Relaxed structures from a DFT study of Cu on Zr's site in Pb2ZrTiO6 (R3m)

They can include metastable forms and reference structures, such as a clean host or a free molecule. Learned potentials proposed many of the starting structures, and made any amorphous part.

A periodic cell (CuO36Pb12Ti6Zr5, charge +2, net moment 3 μB), relaxed in HSE06 with forces of up to 0.26 eV/Å left:
60
Lattice="5.7339 -6.621 -4.7477 -2.867 8.2762 -4.7477 5.7339 6.621 4.7477" pbc="T T T"
O 4.226 2.333 -7.699
Ti 2.988 1.691 -6.264
O 5.63 -1.654 -5.356
O 1.431 5.64 -5.356
O 4.304 5.727 -5.354
O 4.249 0.768 -5.281
O 2.848 3.234 -5.279
O 7.077 5.783 -5.266
Pb 3.094 -1.592 -4.878
Pb 0.188 3.376 -4.836
Pb 5.757 3.249 -4.667
Zr 8.613 4.928 -3.985
Zr 5.869 -0.063 -3.898
Zr 2.903 5.105 -3.899
O 7.271 -1.112 -2.914
O 4.296 -0.999 -2.873
O 1.312 4.089 -2.909
O 8.48 6.636 -2.86
O 2.637 6.824 -2.891
O 7.167 8.975 -2.858
O 4.007 9.116 -2.88
O 5.631 1.659 -2.831
O 4.248 4.024 -2.803
O 7.019 4.056 -2.8
Pb 3.085 1.878 -2.561
Pb 5.714 -3.237 -2.453
Pb 8.863 1.868 -2.55
Pb 0.014 6.619 -2.488
Pb 6.098 6.662 -2.504
O 0.878 10.315 -2.546
Ti 2.949 -1.61 -1.488
Ti 0.048 3.314 -1.523
Ti 5.776 3.327 -1.464
Ti 8.635 -1.531 -1.427
Ti 3.02 8.198 -1.425
O 1.312 2.476 -0.574
O 1.362 7.491 -0.631
O 8.517 -0.02 -0.514
O 4.194 2.364 -0.529
O 7.026 2.418 -0.487
O 9.947 2.505 -0.544
O 5.641 4.879 -0.473
O 4.223 7.309 -0.477
O 7.15 7.394 -0.543
O 2.791 9.812 -0.504
O 4.331 12.373 -0.525
O 3.033 -0.165 -0.422
Pb 5.744 0.247 -0.237
Pb 3.139 4.995 -0.172
Pb 0.045 0.026 0.009
Cu 2.654 1.505 0.467
Zr 8.598 1.659 0.868
Zr 5.843 6.615 0.909
O 2.946 2.946 1.93
O 8.523 3.349 1.909
O 4.218 5.564 1.865
O 5.588 8.324 1.905
O 4.271 10.632 1.889
O 7.249 5.694 1.982
Pb 6.109 3.472 2.205

A periodic cell (CuO36Pb12Ti6Zr5, charge +1, net moment 2 μB), relaxed in HSE06 with forces of up to 0.13 eV/Å left:
60
Lattice="5.7339 -6.621 -4.7477 -2.867 8.2762 -4.7477 5.7339 6.621 4.7477" pbc="T T T"
O 4.362 2.484 -7.671
O 3.439 0.052 -7.53
Ti 2.686 1.72 -6.145
O 5.543 -1.428 -5.565
O 2.759 3.336 -5.307
O 4.358 5.727 -5.312
O 4.31 1.074 -5.195
O 7.169 5.887 -5.192
O 1.399 5.952 -5.183
Pb 2.826 8.219 -4.785
Pb 5.748 3.398 -4.729
Zr 2.809 4.971 -3.883
Zr 8.63 4.993 -3.9
Zr 5.765 -0.004 -3.806
O 1.21 8.603 -3.011
O 7.187 -1.034 -2.885
O 4.178 -0.827 -2.87
O 1.288 4.084 -2.904
O 4.364 4.106 -2.864
O 3.071 6.711 -2.857
O 4.082 9.183 -2.86
O 5.814 1.743 -2.802
O 7.096 4.196 -2.805
O 7.28 8.918 -2.845
Pb 6.229 -3.401 -2.568
Pb 5.541 6.351 -2.475
Pb 2.881 1.643 -2.354
Pb 8.711 1.781 -2.427
Pb -0.245 7.198 -2.166
Ti -0.003 3.395 -1.553
Ti 2.924 -1.689 -1.488
Ti 2.952 8.26 -1.458
Ti 8.681 -1.572 -1.406
Ti 5.755 3.231 -1.429
O 2.693 0.034 -0.633
O 1.361 7.454 -0.638
O 2.752 9.921 -0.595
O 4.341 12.305 -0.586
O 8.509 0.003 -0.518
O 4.301 2.408 -0.52
O 9.986 2.549 -0.533
O 1.325 2.607 -0.536
O 7.161 2.564 -0.483
O 5.597 4.949 -0.542
O 7.187 7.412 -0.501
O 4.262 7.531 -0.482
Pb 0.295 0.178 -0.11
Pb 2.955 4.698 0.017
Pb 8.635 4.901 -0.006
Pb 5.694 9.959 -0.031
Cu 2.947 1.584 0.804
Zr 8.662 1.621 0.929
Zr 5.717 6.584 0.931
O 2.876 3.225 1.822
O 4.281 10.488 1.789
O 8.599 3.371 1.923
O 7.159 5.639 1.891
O 4.166 5.719 1.931
O 5.733 8.31 1.969
Pb 5.867 3.31 2.271

A periodic cell (CuO36Pb12Ti6Zr5, net moment 1 μB), relaxed in HSE06 with forces of up to 0.14 eV/Å left:
60
Lattice="5.7339 -6.621 -4.7477 -2.867 8.2762 -4.7477 5.7339 6.621 4.7477" pbc="T T T"
O 4.149 2.32 -7.722
Ti 2.854 1.645 -6.175
O 5.773 -1.738 -5.267
O 4.267 0.828 -5.306
O 2.808 3.303 -5.306
O 4.299 5.748 -5.34
O 7.072 5.712 -5.325
O 1.436 5.862 -5.287
Pb 5.819 3.373 -4.8
Pb 2.881 -1.602 -4.727
Pb 0.182 3.206 -4.735
Zr 8.674 5.012 -3.969
Zr 5.785 0.016 -3.879
Zr 2.904 5.02 -3.848
O 1.194 9.121 -3.048
O 7.248 -1.011 -2.878
O 4.258 -0.824 -2.858
O 5.838 1.737 -2.865
O 1.384 4.058 -2.858
O 7.154 4.082 -2.926
O 4.427 4.157 -2.869
O 2.744 6.784 -2.863
O 7.169 9.033 -2.858
O 8.468 6.677 -2.836
O 4.091 9.111 -2.84
Pb 5.875 -3.304 -2.457
Pb 6.008 6.579 -2.478
Pb 0.095 6.93 -2.535
Pb 2.824 1.59 -2.389
Pb 8.559 1.906 -2.447
Ti 2.849 -1.767 -1.516
Ti -0.069 3.374 -1.521
Ti 5.753 3.351 -1.528
Ti 8.564 -1.52 -1.422
Ti 3.008 8.188 -1.423
O 4.439 2.543 -0.609
O 7.255 2.547 -0.577
O 5.847 5.006 -0.581
O 1.409 7.474 -0.61
O 2.77 9.898 -0.591
O 8.583 -0.021 -0.494
O 2.901 0.113 -0.534
O 1.492 2.388 -0.519
O 10.088 2.425 -0.533
O 4.299 7.456 -0.476
O 7.159 7.486 -0.524
O 4.37 12.473 -0.47
Pb 5.431 0.094 -0.114
Pb -0.005 0.196 -0.078
Pb 2.78 4.674 -0.04
Cu 2.722 1.573 0.704
Zr 8.512 1.667 0.932
Zr 5.69 6.512 0.945
O 2.787 3.092 1.702
O 8.623 3.431 1.935
O 4.194 5.565 1.905
O 7.295 5.793 1.905
O 5.778 8.305 1.89
O 4.335 10.615 1.931
Pb 5.266 3.04 2.152

A periodic cell (CuO36Pb12Ti6Zr5, charge -1, net moment 2 μB), relaxed in HSE06 with forces of up to 0.11 eV/Å left:
60
Lattice="5.7339 -6.621 -4.7477 -2.867 8.2762 -4.7477 5.7339 6.621 4.7477" pbc="T T T"
O 4.362 2.485 -7.693
Ti 2.769 1.61 -6.172
O 4.322 0.874 -5.319
O 2.935 3.3 -5.293
O 4.363 5.736 -5.305
O 7.154 5.765 -5.307
O 5.661 -1.714 -5.226
O 1.396 5.848 -5.235
Pb 5.651 3.343 -4.771
Pb 2.938 -1.651 -4.71
Zr 5.781 -0.011 -3.864
Zr 2.787 4.947 -3.899
Zr 8.559 5.058 -3.849
O 4.161 -0.783 -2.862
O 4.378 4.157 -2.874
O 2.979 6.713 -2.872
O 1.439 8.976 -2.931
O 4.2 9.111 -2.867
O 7.229 -0.953 -2.836
O 5.678 1.753 -2.849
O 1.311 4.069 -2.84
O 7.087 4.087 -2.837
O 8.679 6.757 -2.827
O 7.309 9.087 -2.806
Pb 6.149 -3.48 -2.548
Pb 5.462 6.486 -2.474
Pb -0.062 7.029 -2.525
Pb 8.713 1.843 -2.423
Pb 2.959 1.573 -2.34
Ti 2.909 -1.709 -1.477
Ti 5.769 3.279 -1.479
Ti 0.03 3.373 -1.472
Ti 8.609 -1.565 -1.432
Ti 2.862 8.286 -1.448
O 2.797 -0.01 -0.563
O 10.001 2.475 -0.561
O 5.646 4.959 -0.578
O 4.295 7.496 -0.561
O 2.869 9.918 -0.559
O 8.584 -0.03 -0.499
O 1.366 2.465 -0.535
O 4.295 2.465 -0.542
O 7.144 2.504 -0.538
O 7.21 7.441 -0.467
O 1.439 7.473 -0.55
O 4.311 12.374 -0.547
Pb 0.262 0.172 -0.056
Pb 5.676 0.088 0.023
Pb 2.921 4.736 0.015
Pb 5.613 9.915 0.028
Cu 2.942 1.635 0.797
Zr 8.671 1.645 0.942
Zr 5.715 6.581 0.908
O 2.822 3.27 1.798
O 8.613 3.424 1.892
O 4.193 5.658 1.887
O 7.18 5.693 1.906
O 5.635 8.329 1.889
O 4.295 10.63 1.876
Pb 5.702 3.318 2.341

A periodic cell (CuO36Pb12Ti6Zr5, charge -2, net moment 1 μB), relaxed in HSE06 with forces of up to 0.12 eV/Å left:
60
Lattice="5.7339 -6.621 -4.7477 -2.867 8.2762 -4.7477 5.7339 6.621 4.7477" pbc="T T T"
O 4.405 2.516 -7.69
O 2.986 0.132 -7.577
Ti 2.788 1.605 -6.202
O 5.642 -1.689 -5.255
O 4.36 0.914 -5.343
O 2.972 3.302 -5.318
O 1.41 5.83 -5.268
O 4.354 5.756 -5.291
O 7.164 5.78 -5.321
Pb 5.625 3.306 -4.746
Pb 2.886 8.313 -4.708
Zr 5.723 -0.015 -3.877
Zr 2.769 4.919 -3.92
Zr 8.543 5.057 -3.859
O 4.122 -0.832 -2.9
O 1.3 4.071 -2.871
O 4.366 4.114 -2.88
O 7.094 4.076 -2.853
O 3.034 6.649 -2.881
O 4.262 9.07 -2.881
O 7.181 -0.876 -2.839
O 5.655 1.751 -2.849
O 1.586 8.862 -2.832
O 7.34 9.09 -2.82
Pb 6.157 -3.493 -2.558
Pb 5.433 6.481 -2.493
Pb -0.062 7.059 -2.549
Pb 8.643 1.747 -2.434
Pb 2.882 1.643 -2.268
Ti 2.935 -1.703 -1.512
Ti 8.624 -1.645 -1.469
Ti 5.725 3.264 -1.466
Ti -0.035 3.412 -1.529
Ti 2.813 8.298 -1.475
O 2.775 -0.075 -0.618
O 8.564 -0.013 -0.551
O 1.271 2.473 -0.634
O 9.949 2.507 -0.603
O 5.665 4.944 -0.593
O 4.347 7.461 -0.609
O 4.316 12.339 -0.581
O 4.281 2.479 -0.505
O 7.11 2.48 -0.545
O 1.469 7.444 -0.511
O 7.255 7.439 -0.472
O 2.924 9.903 -0.548
Pb 0.359 0.227 -0.08
Pb 2.847 4.84 0.048
Pb 8.601 4.917 0.006
Pb 5.545 9.9 -0.033
Zr 8.706 1.593 0.89
Cu 3.047 1.725 0.916
Zr 5.692 6.606 0.864
O 8.547 3.385 1.844
O 5.614 8.341 1.842
O 4.301 10.652 1.83
O 2.75 3.455 1.873
O 7.132 5.639 1.873
O 4.167 5.729 1.856
Pb 5.871 3.363 2.313

A periodic cell (CuO36Pb12Ti6Zr5, charge -3), relaxed in HSE06 with forces of up to 0.13 eV/Å left:
60
Lattice="5.7339 -6.621 -4.7477 -2.867 8.2762 -4.7477 5.7339 6.621 4.7477" pbc="T T T"
O 3.894 2.628 -7.559
Ti 2.894 1.639 -6.198
O 5.703 -1.64 -5.378
O 1.443 5.768 -5.356
O 4.273 0.873 -5.279
O 2.732 3.293 -5.267
O 4.311 5.723 -5.337
O 7.143 5.788 -5.277
Pb 0.091 3.306 -4.786
Pb 2.85 -1.621 -4.728
Pb 5.817 3.3 -4.714
Zr 5.774 -0.038 -3.906
Zr 2.909 4.987 -3.895
Zr 8.642 5.03 -3.917
O 7.235 -0.958 -2.899
O 4.256 -0.885 -2.931
O 5.868 1.718 -2.91
O 4.399 4.088 -2.883
O 7.129 4.089 -2.9
O 1.291 4.194 -2.927
O 2.728 6.713 -2.891
O 8.666 6.721 -2.863
O 7.118 8.921 -2.913
O 1.78 9.201 -2.884
Cu -0.035 9.437 -2.907
O 4.317 8.956 -2.814
Pb 8.529 1.675 -2.456
Pb 0.177 6.549 -2.476
Pb 5.794 6.858 -2.477
Pb 5.861 -3.357 -2.445
Pb 2.837 1.586 -2.219
Ti 2.854 -1.753 -1.524
Ti 8.607 -1.641 -1.506
Ti -0.068 3.313 -1.549
Ti 5.768 3.391 -1.525
Ti 2.906 8.272 -1.489
O 2.948 -0.106 -0.651
O 4.425 2.494 -0.66
O 1.372 2.568 -0.664
O 8.549 0.004 -0.616
O 10.07 2.422 -0.58
O 7.21 2.507 -0.606
O 4.315 7.442 -0.578
O 7.135 7.421 -0.605
O 1.409 7.466 -0.623
O 5.759 4.932 -0.524
O 2.819 9.896 -0.542
O 4.37 12.374 -0.532
Pb 5.364 0.164 -0.122
Pb 0.157 0.202 0.024
Pb 2.824 4.475 -0.013
Zr 8.541 1.635 0.843
Zr 5.686 6.588 0.881
O 8.64 3.398 1.814
O 7.271 5.759 1.839
O 5.773 8.377 1.828
O 2.989 3.435 1.945
O 4.244 5.769 1.945
O 4.335 10.649 1.852
Pb 5.375 3.173 2.2

A periodic cell (CuO36Pb12Ti6Zr5, charge -1), relaxed in HSE06 with forces of up to 0.13 eV/Å left:
60
Lattice="5.7339 -6.621 -4.7477 -2.867 8.2762 -4.7477 5.7339 6.621 4.7477" pbc="T T T"
O 4.016 2.325 -7.537
Ti 2.9 1.669 -6.203
O 4.303 5.727 -5.363
O 4.243 0.779 -5.269
O 2.75 3.308 -5.264
O 7.083 5.718 -5.341
O 1.431 5.88 -5.27
O 5.757 -1.756 -5.248
Pb 0.212 3.177 -4.751
Pb 5.818 3.369 -4.796
Pb 5.738 -6.447 -4.73
Pb 2.915 -1.566 -4.731
Zr 8.687 4.985 -3.96
Zr 5.787 0.003 -3.885
Zr 2.888 5.017 -3.848
O 1.22 9.134 -3.067
O 7.14 4.051 -2.962
O 7.258 -1.014 -2.893
O 5.836 1.731 -2.903
O 4.42 4.145 -2.898
O 2.74 6.79 -2.875
O 4.075 9.119 -2.865
O 4.25 -0.804 -2.841
O 1.371 4.063 -2.848
O 8.418 6.619 -2.821
O 7.084 8.991 -2.835
Pb 5.953 -3.362 -2.468
Pb 6.008 6.637 -2.467
Pb 0.075 6.997 -2.544
Pb 2.887 1.601 -2.386
Pb 8.634 1.89 -2.448
Ti 2.856 -1.752 -1.504
Ti -0.02 3.345 -1.491
Ti 5.793 3.367 -1.546
Ti 8.58 -1.53 -1.435
Ti 2.986 8.198 -1.446
O 4.47 2.523 -0.682
O 7.275 2.552 -0.604
O 5.832 4.99 -0.581
O 1.385 7.48 -0.632
O 2.757 9.903 -0.61
O 8.579 -0.031 -0.503
O 2.885 0.104 -0.525
O 1.48 2.409 -0.525
O 10.102 2.4 -0.521
O 4.256 7.462 -0.477
O 7.09 7.468 -0.52
O 4.372 12.484 -0.457
Pb 5.439 0.091 -0.11
Pb 2.824 4.717 -0.03
Cu 2.758 1.604 0.666
Zr 8.51 1.689 0.927
Zr 5.727 6.535 0.932
O 2.82 3.133 1.673
O 8.627 3.434 1.935
O 4.195 5.583 1.884
O 7.294 5.784 1.908
O 5.756 8.311 1.892
O 4.31 10.597 1.946
Pb 5.259 3.051 2.158

A periodic cell (CuO36Pb12Ti6Zr5, charge +1), relaxed in HSE06 with forces of up to 0.14 eV/Å left:
60
Lattice="5.7339 -6.621 -4.7477 -2.867 8.2762 -4.7477 5.7339 6.621 4.7477" pbc="T T T"
O 3.475 0.139 -7.602
O 4.649 2.607 -7.547
Ti 2.677 1.693 -6.092
O 5.512 -1.404 -5.587
O 2.782 3.3 -5.264
O 4.373 5.69 -5.311
O 1.471 5.889 -5.272
O 4.297 1.045 -5.203
O 7.17 5.875 -5.234
Pb 5.663 3.389 -4.683
Zr 2.779 4.956 -3.883
Zr 8.593 5.024 -3.939
Zr 5.726 0.021 -3.8
Cu 0.392 10.004 -3.5
O 1.288 8.437 -3.101
O 7.131 -1.008 -2.862
O 4.168 -0.905 -2.93
O 1.203 4.152 -2.944
O 3.107 6.665 -2.85
O 4.114 9.139 -2.881
O 4.319 4.067 -2.815
O 7.076 4.183 -2.799
O 7.364 8.958 -2.836
O 5.716 1.73 -2.729
Pb 6.138 -3.33 -2.532
Pb 8.718 1.795 -2.479
Pb 5.489 6.363 -2.475
Pb 2.912 1.696 -2.175
Pb -0.213 7.134 -2.163
Ti -0.058 3.416 -1.593
Ti 2.948 -1.716 -1.526
Ti 2.943 8.273 -1.48
Ti 8.687 -1.578 -1.433
Ti 5.776 3.251 -1.393
O 2.699 -0.107 -0.723
O 1.247 2.641 -0.624
O 9.94 2.565 -0.56
O 1.347 7.454 -0.626
O 2.74 9.895 -0.606
O 4.37 12.22 -0.592
O 8.512 -0.016 -0.521
O 7.152 2.559 -0.48
O 5.567 4.944 -0.544
O 7.166 7.386 -0.498
O 4.249 7.507 -0.506
O 4.326 2.378 -0.301
Pb 5.731 -0.074 -0.087
Pb 0.466 0.293 -0.068
Pb 5.65 9.986 -0.067
Pb 2.893 4.779 -0.032
Pb 8.623 4.882 -0.04
Zr 8.705 1.569 0.903
Zr 5.696 6.596 0.928
O 2.736 3.379 1.752
O 4.215 10.492 1.755
O 8.545 3.326 1.871
O 7.104 5.57 1.865
O 4.117 5.74 1.894
O 5.669 8.318 1.946
Pb 6.01 3.353 2.21

A periodic cell (CuO36Pb12Ti6Zr5, charge +2, net moment 1 μB), relaxed in HSE06 with forces of up to 0.11 eV/Å left:
60
Lattice="5.7339 -6.621 -4.7477 -2.867 8.2762 -4.7477 5.7339 6.621 4.7477" pbc="T T T"
O 4.233 2.331 -7.66
Ti 2.982 1.681 -6.258
O 5.658 -1.649 -5.365
O 1.392 5.632 -5.352
O 4.238 0.759 -5.276
O 2.84 3.248 -5.28
O 4.264 5.756 -5.344
O 7.041 5.724 -5.243
Pb 3.076 -1.597 -4.858
Pb 0.194 3.335 -4.839
Pb 5.801 3.286 -4.805
Zr 5.886 -0.058 -3.897
Zr 8.598 4.942 -3.929
Zr 2.889 5.086 -3.875
O 7.309 -1.077 -2.904
O 4.309 -1.032 -2.866
O 1.313 4.059 -2.895
O 2.622 6.832 -2.88
O 3.97 9.138 -2.901
O 5.62 1.643 -2.833
O 4.253 4.041 -2.816
O 7.033 4.022 -2.833
O 8.462 6.641 -2.824
O 7.155 9.009 -2.848
Pb 3.09 1.856 -2.569
O 1.021 10.453 -2.631
Pb 8.868 1.868 -2.549
Pb 0.01 6.632 -2.471
Pb 6.077 6.657 -2.483
Pb 5.758 -3.28 -2.422
Ti 2.96 -1.576 -1.499
Ti 0.055 3.316 -1.517
Ti 5.791 3.306 -1.513
Ti 8.616 -1.566 -1.421
Ti 3.004 8.173 -1.437
O 1.289 2.437 -0.564
O 4.189 2.408 -0.57
O 1.33 7.559 -0.636
O 2.809 9.885 -0.578
O 8.538 -0.041 -0.512
O 7.031 2.379 -0.538
O 9.929 2.516 -0.525
O 5.674 4.876 -0.515
O 4.216 7.336 -0.478
O 7.135 7.418 -0.532
O 4.261 12.417 -0.535
O 3.006 -0.129 -0.44
Pb 5.751 0.245 -0.246
Pb 3.186 4.805 -0.124
Pb 0.087 0.09 -0.012
Cu 2.71 1.536 0.552
Zr 8.588 1.649 0.859
Zr 5.844 6.584 0.912
O 2.922 3.05 1.873
O 8.388 3.341 1.92
O 4.304 5.456 1.893
O 5.57 8.296 1.915
O 4.271 10.628 1.896
O 7.294 5.737 1.964
Pb 6.062 3.39 2.354

A periodic cell (CuO36Pb12Ti6Zr5, charge +2, net moment 3 μB), relaxed in HSE06 with forces of up to 0.29 eV/Å left:
60
Lattice="5.7339 -6.621 -4.7477 -2.867 8.2762 -4.7477 5.7339 6.621 4.7477" pbc="T T T"
O 4.239 2.321 -7.689
Ti 2.987 1.694 -6.264
O 5.621 -1.651 -5.359
O 1.423 5.644 -5.352
O 4.281 5.751 -5.35
O 4.246 0.77 -5.281
O 2.85 3.244 -5.287
O 7.055 5.784 -5.253
Pb 3.101 -1.576 -4.901
Pb 0.189 3.381 -4.837
Pb 5.762 3.242 -4.668
Zr 8.611 4.928 -3.984
Zr 5.877 -0.072 -3.907
Zr 2.905 5.094 -3.894
O 7.268 -1.117 -2.91
O 4.296 -1.003 -2.875
O 1.306 4.098 -2.9
O 2.635 6.828 -2.893
O 7.168 8.967 -2.855
O 4.01 9.116 -2.874
O 5.627 1.652 -2.832
O 4.254 4.026 -2.807
O 7.024 4.042 -2.796
O 8.479 6.626 -2.847
Pb 3.104 1.851 -2.559
Pb 8.866 1.872 -2.555
O 0.891 10.372 -2.554
Pb 5.717 -3.233 -2.455
Pb 0.022 6.614 -2.489
Pb 6.101 6.656 -2.51
Ti 2.951 -1.603 -1.502
Ti 0.053 3.309 -1.526
Ti 5.784 3.32 -1.464
Ti 8.637 -1.524 -1.429
Ti 3.022 8.192 -1.427
O 1.302 2.482 -0.56
O 1.362 7.494 -0.629
O 8.489 -0.012 -0.515
O 4.173 2.391 -0.542
O 7.019 2.41 -0.478
O 9.943 2.508 -0.544
O 5.634 4.879 -0.48
O 4.226 7.314 -0.476
O 7.156 7.39 -0.538
O 2.782 9.816 -0.513
O 4.319 12.379 -0.518
O 3.013 -0.15 -0.45
Pb 5.792 0.211 -0.216
Pb 3.155 4.962 -0.185
Pb 0.072 0.016 0.007
Cu 2.661 1.514 0.468
Zr 8.615 1.666 0.865
Zr 5.843 6.61 0.909
O 2.924 2.973 1.93
O 8.505 3.338 1.932
O 4.213 5.563 1.873
O 5.589 8.322 1.912
O 4.264 10.628 1.888
O 7.247 5.686 1.979
Pb 6.12 3.456 2.208

A periodic cell (CuO36Pb12Ti6Zr5, charge +3), relaxed in HSE06 with forces of up to 0.14 eV/Å left:
60
Lattice="5.7339 -6.621 -4.7477 -2.867 8.2762 -4.7477 5.7339 6.621 4.7477" pbc="T T T"
O 3.443 0.063 -7.687
O 4.133 2.816 -7.71
Ti 2.806 1.739 -6.215
O 5.504 -1.517 -5.454
Pb 5.716 3.414 -5.532
O 4.549 1.022 -5.435
O 4.432 5.553 -5.331
O 7.162 5.889 -5.287
O 1.731 6.41 -5.276
O 2.726 3.288 -5.211
Pb 2.884 -1.556 -4.881
Pb 2.445 8.171 -4.42
Zr 3.015 4.941 -3.863
Zr 5.735 0.104 -3.799
O 3.852 9.215 -3.132
O 1.064 4.755 -3.041
O 7.153 -1.176 -2.876
O 4.121 -0.681 -2.926
O 0.19 1.813 -2.91
O 3.287 6.705 -2.86
O 7.089 4.293 -2.825
O 7.143 8.88 -2.793
O 3.004 -3.228 -2.745
O 5.909 1.737 -2.689
Pb 5.886 -3.227 -2.587
O 4.236 3.977 -2.622
O 1.132 8.139 -2.636
Pb 8.553 1.791 -2.519
Pb 5.745 6.715 -2.541
Pb -0.209 6.482 -2.384
Pb 2.818 1.579 -2.332
Ti 5.932 3.464 -1.741
Ti 2.783 -1.649 -1.607
Ti -0.113 3.278 -1.57
Ti 8.592 -1.5 -1.434
Ti 2.872 8.109 -1.342
O 1.408 2.848 -0.746
O 2.713 9.847 -0.651
O 7.302 2.693 -0.552
O 4.507 7.598 -0.589
O 8.382 -0.036 -0.479
O 2.549 0.091 -0.465
O 10.091 2.419 -0.507
O 7.402 7.299 -0.549
O 4.546 12.298 -0.49
O 5.666 4.879 -0.426
O 1.769 7.211 -0.253
O 4.439 1.808 -0.089
Pb 2.754 4.834 -0.073
Pb 5.709 9.971 -0.091
Pb 0.162 0.123 -0.04
Zr 2.885 11.582 0.606
Cu 2.814 1.499 0.805
Zr 8.563 1.735 0.832
Zr 5.683 6.58 0.893
Pb 5.531 3.232 1.78
O 4.199 10.498 1.777
O 3.145 2.953 1.86
O 4.139 5.804 1.92
O 7.211 5.725 1.981

A periodic cell (CuO36Pb12Ti6Zr5, charge +3, net moment 2 μB), relaxed in DD-RSH-CAM with forces of up to 0.24 eV/Å left:
60
Lattice="5.7339 -6.621 -4.7477 -2.867 8.2762 -4.7477 5.7339 6.621 4.7477" pbc="T T T"
O 4.104 2.384 -7.59
Pb 2.922 4.756 -7.172
Ti 2.967 1.63 -6.228
O 1.388 5.61 -5.428
O 4.355 5.708 -5.359
O 7.205 5.775 -5.398
O 5.618 -1.636 -5.344
O 2.791 3.259 -5.275
O 4.179 0.734 -5.247
Pb 3.146 -1.577 -4.973
Pb 0.162 3.44 -4.861
Pb 5.816 3.159 -4.784
Pb 8.45 8.387 -4.632
Zr 5.92 -0.113 -3.891
Zr 8.582 4.922 -3.892
Zr 2.898 5.047 -3.89
O 7.397 -1.054 -2.887
O 4.246 -1.038 -2.896
O 5.648 1.642 -2.937
O 6.988 4.046 -2.903
O 1.251 4.181 -2.919
O 2.596 6.779 -2.891
O 4.003 8.994 -2.868
O 4.237 4.035 -2.826
O 8.352 6.676 -2.822
O 7.09 9.143 -2.836
O 1.665 10.611 -2.85
Pb 3.125 1.821 -2.546
Pb 8.779 1.908 -2.465
Pb 0.145 6.485 -2.489
Pb 5.99 6.591 -2.459
Ti 3.021 -1.571 -1.537
Ti 0.031 3.272 -1.485
Ti 5.772 3.305 -1.506
Ti 8.549 -1.555 -1.421
Ti 3.002 8.188 -1.389
O 4.321 2.422 -0.691
O 7.077 2.339 -0.616
O 1.352 2.55 -0.582
O 5.702 4.889 -0.556
O 1.34 7.471 -0.636
O 3.04 -0.14 -0.476
O 8.567 -0.066 -0.481
O 9.952 2.539 -0.477
O 4.196 7.269 -0.453
O 7.096 7.451 -0.546
O 2.799 9.776 -0.462
O 4.269 12.429 -0.468
Pb 5.696 0.221 -0.18
Pb 3.226 4.794 -0.208
Cu 2.578 1.372 0.591
Zr 8.419 1.684 0.924
Zr 5.832 6.739 0.854
O 3.33 2.772 1.839
O 4.4 5.361 1.835
O 8.023 3.375 1.95
O 5.583 8.376 1.929
O 7.157 5.773 2.049
O 4.204 10.676 1.981
Pb 5.964 3.998 2.522

A periodic cell (CuO36Pb12Ti6Zr5, charge +1, net moment 2 μB), relaxed in DD-RSH-CAM with forces of up to 0.14 eV/Å left:
60
Lattice="5.7339 -6.621 -4.7477 -2.867 8.2762 -4.7477 5.7339 6.621 4.7477" pbc="T T T"
O 4.327 2.598 -7.711
O 3.539 0.098 -7.613
Ti 2.66 1.729 -6.134
O 4.298 1.011 -5.273
O 2.735 3.313 -5.264
O 4.365 5.717 -5.337
O 5.609 -1.731 -5.205
O 7.174 5.817 -5.224
O 1.39 5.951 -5.174
Pb 2.787 8.229 -4.771
Pb 2.937 -1.728 -4.704
Pb 5.789 3.472 -4.674
Zr 2.769 4.97 -3.866
Zr 8.687 5.009 -3.885
Zr 5.769 0.001 -3.824
O 1.23 8.824 -3.056
O 7.219 -0.94 -2.852
O 4.168 -0.762 -2.854
O 4.39 4.176 -2.894
O 3.035 6.733 -2.898
O 5.789 1.779 -2.838
O 1.29 4.091 -2.813
O 7.127 4.205 -2.835
O 7.276 8.922 -2.825
O 4.102 9.158 -2.823
Pb 6.212 -3.352 -2.563
Pb 5.516 6.322 -2.483
Pb 2.873 1.552 -2.386
Pb 8.756 1.811 -2.408
Pb -0.255 7.514 -2.286
Ti 2.902 -1.723 -1.481
Ti 0.021 3.412 -1.461
Ti 2.972 8.263 -1.495
Ti 8.663 -1.556 -1.399
Ti 5.749 3.207 -1.436
O 1.289 7.397 -0.771
O 2.683 0.002 -0.611
O 4.277 2.413 -0.573
O 5.601 4.921 -0.556
O 4.332 12.282 -0.624
O 8.536 -0.037 -0.47
O 10.013 2.416 -0.535
O 1.393 2.466 -0.545
O 7.144 2.529 -0.495
O 7.184 7.401 -0.505
O 4.227 7.476 -0.509
O 2.789 9.876 -0.546
Pb 0.239 0.221 -0.136
Pb 2.936 4.784 0.024
Pb 5.702 9.841 0.08
Cu 2.873 1.692 0.685
Zr 8.657 1.613 0.95
Zr 5.719 6.523 0.909
O 2.831 3.281 1.733
O 8.657 3.392 1.894
O 7.181 5.628 1.879
O 4.189 5.673 1.938
O 5.718 8.273 1.892
O 4.307 10.521 1.893
Pb 5.777 3.285 2.333
